First-principles data

When Mg4Rh7P6 in Im-3m, no. 229 is calculated with PBEsol, the cell volume per atom is 14.0 A^3/atom. Experimentally, it has a volume of 14.18 Å³/atom (diffraction).
When Rb2PdF6 in Fm-3m is calculated with r2SCAN, the cell volume per atom is 17.3 A^3/atom. Measurements on it find a volume of 17.48 Å³/atom (diffraction).
When GdZnGa in P-6m2 is calculated with r2SCAN, the cell volume per atom is 20.4 A^3/atom.
When Ba2Ni3N2 in Cmce, no. 64 is calculated with r2SCAN+rVV10, the cell volume per atom is 19.0 A^3/atom.
When FeBrCl in Pmm2, no. 25 is calculated with r2SCAN+rVV10, the cell volume per atom is 26.2 A^3/atom.
We ran PBE on ThReSi in P4/nmm and found that its cell volume per atom is 21.0 A^3/atom.
We ran r2SCAN on K2MgCl4 in I4/mmm, no. 139 and found that its cell volume per atom is 27.2 A^3/atom.
We ran r2SCAN on HfTiN2 in I4_1/amd, no. 141 and found that its cell volume per atom is 10.7 A^3/atom.
When LaIr in Cmcm, no. 63 is calculated with r2SCAN+rVV10, the cell volume per atom is 23.6 A^3/atom.
When CeThN3H in P3m1, no. 156 is calculated with r2SCAN+rVV10, the cell volume per atom is 13.5 A^3/atom.
When K2HoCl5 in Pnma, no. 62 is calculated with r2SCAN+rVV10, the cell volume per atom is 25.7 A^3/atom.
We ran PBE on face-centered cubic Pa and found that its cell volume per atom is 25.3 A^3/atom. In experiments on Pa (I4/mmm), the volume is 24.94 Å³/atom (diffraction).
When YCuSn in P6_3mc, no. 186 is calculated with r2SCAN, the cell volume per atom is 21.5 A^3/atom.
We ran r2SCAN on Pt4AuInP in P4/mmm, no. 123 and found that its cell volume per atom is 16.1 A^3/atom.
When MgSnI4 in C2/m, no. 12 is calculated with vdW-DF-cx, the cell volume per atom is 37.4 A^3/atom.
When RbGeBr3 in Pc, no. 7 is calculated with r2SCAN+rVV10, the cell volume per atom is 33.9 A^3/atom. Experimentally, RbGeBr3 (Pna21) has a volume of 34.80 Å³/atom (diffraction).
We ran r2SCAN on ScTi10As12 in P31m, no. 157 and found that its cell volume per atom is 18.2 A^3/atom.
When KCaH3 in Pm-3m, no. 221 is calculated with r2SCAN, the cell volume per atom is 17.7 A^3/atom.
We ran r2SCAN+rVV10 on CuTcO4 in Cmcm, no. 63 and found that its cell volume per atom is 12.6 A^3/atom.
When NaLi4H5 in R-3m, no. 166 is calculated with r2SCAN, the cell volume per atom is 9.2 A^3/atom.
When CoRhO3 in Pna2_1, no. 33 is calculated with r2SCAN, the cell volume per atom is 9.2 A^3/atom.
When Tl3TaTeS3 in R3m is calculated with r2SCAN+rVV10, the cell volume per atom is 30.4 A^3/atom.
We ran LDA on Os2IrB2 in I4/mmm, no. 139 and found that its cell volume per atom is 10.8 A^3/atom.
When Yb2Pd2Cd in P4/mbm, no. 127 is calculated with r2SCAN+rVV10, the cell volume per atom is 21.3 A^3/atom.